First-principles data

- TiIrO4 (#65): MACE-MPA-0 (machine-learned potential) volume 11.1 Å³ per atom
- Ge3SSe2 (P-3m1), at 3 GPa: DFT-PBE volume 20.9 Å³ per atom
- rubidium hexachloroplumbate (#225): PET-OMAD-S (machine-learned potential) (remark: without LO-TO splitting) top zone-centre optical mode 266 cm-1
- Bi3SbSe6, sheet, +2% uniaxial strain in its plane, at right angles to a shortest lattice vector: rSCAN (remark: doubtful) ionization energy 6.00 eV
- cubic BTO (#221), biaxial ε_∥ = +2.4%, (001) plane: DFT-PBE volume 13.5 Å³ per atom; vs experiment: unstrained BaTiO3 (Pm-3m): volume = 12.89 Å³/atom (diffraction)
- InGaNSb (#156): DFT-PBE volume 23.0 Å³ per atom
- ordered SnS1.25Se0.75 (#8), ordered Cm structure with 54% unlike-atom pairs: HSE06@PBE calculated lowest direct band-gap energy E_dir 1.312 eV; vs experiment: SnS1.25Se0.75 (alloy, P-3m1): optical gap = 1.71 eV (300 K, piezoreflectance)
- Ag2CdSn (#156), +3% biaxial strain in (10-10), no Poisson relaxation: DFT-PBE (remark: doubtful) E_strain 11.25 meV per atom
- AgCu2Al (P-6m2): PET-OMat-S (machine-learned potential) softest optical mode frequency at q = 0 (negative if unstable) 62.37 cm-1
- FeCoPdAu (#47), lattice fixed to that of FeCoPdNi: DFT-PBE net magnetization 1.21 μ_B/atom
- tritungsten carbide (#62), biaxial ε_∥ = -2.4%, (010) plane: rev-vdW-DF2 calculated band gap 0.00 eV
- Sc2InBN4 (P3m1): DFT-PBEsol calculated lowest direct band-gap energy E_dir 1.043 eV
- B27 titanium monosilicide, biaxial ε_∥ = -0.75%, (001) plane: PET-OMat-S (machine-learned potential) E_strain 1.653 meV per atom, mean in-plane normal stress in the tension-positive convention -2.389 GPa
- CaCdCl4, sheet, on the lattice of CaZnCl4: DFT-PBEsol E_vac − E_CBM 3.71 eV
- SrCuOS (Pmmm): DFT-PBE (remark: doubtful) mean density of states in a window of roughly ±0.2 eV centred on E_F 0.314 states/eV per atom
- B2 MgAg (Pm-3m): DFT-PBEsol density 6.202 g cm⁻³, mean nearest-neighbour (NN) spacing 2.843 Å, lattice parameter a 3.283 Å, average Ag-site bond length (8 nearest neighbors) 2.843 Å; vs experiment: density = 6.07 g/cm³ (beta', single crystal, 200 K), a = 3.23 Å (diffraction)